Calculated properties

GGA-PBEsol predicts that Sc4In3YN8 (Pm) (-0.8% biaxial strain in the (001) plane) has a volume of 12.0 Å³/atom.

PET-OMAD-S+D3(BJ) (machine-learned potential) predicts that double perovskite cesium sodium yttrium fluoride has a volume of 17.6 Å³/atom.

GGA-PBEsol predicts that rhodium(IV) oxide (Fm-3m) has a volume of 9.5 Å³/atom.

GGA-PBE gives Ti2TaAlRu4 (P4/mmm) a volume of 14.7 Å³/atom.

MACE-MPA-0 (machine-learned potential) predicts that aluminium orthovanadate (P-421m) (at 12 GPa) has a volume of 9.2 Å³/atom.

LDA predicts that SrSnNb2O6 (P4/mmm) has a volume of 12.7 Å³/atom.

GGA-PBE gives Hf2TiN3 (C2/m) (+2.4% uniaxial strain along [001]) a volume of 11.2 Å³/atom.

GGA-PBE predicts that WHfIr2O8 (Pmmm) has a volume of 11.6 Å³/atom.

GGA-PBE predicts that tantalum(III) nitride (P63mc) has a volume of 13.2 Å³/atom. In the lab, TaN (P6/mmm) shows a volume of 11.28 Å³/atom (diffraction).

GGA-PBE gives Lu2TaNbO8 (P2) a volume of 12.2 Å³/atom.

GGA-PBE predicts that Cu5NiSn2 (Pmm2) (-0.8% uniaxial strain along [010]) has a volume of 14.2 Å³/atom.

GGA-PBEsol gives inverse spinel magnesium gallium oxide (Imma) a volume of 10.2 Å³/atom.

LDA predicts that c-boron nitride has a volume of 5.8 Å³/atom. In experiments on it, the volume is 5.91 Å³/atom (diffraction).

GGA-PBE predicts that fcc cobalt metal has a volume of 10.9 Å³/atom. Experimentally, it has a volume of 11.13 Å³/atom (291 K, diffraction).

PBE+U gives K2CoP2O7 (P-421m) a volume of 15.4 Å³/atom.

MACE-MPA-0 (machine-learned potential) gives PdSe (P42/m) (+2% uniaxial strain along [100]) a volume of 21.0 Å³/atom. In the lab, unstrained PdSe (P42/mbc) shows a volume of 19.50 Å³/atom (153 K, diffraction).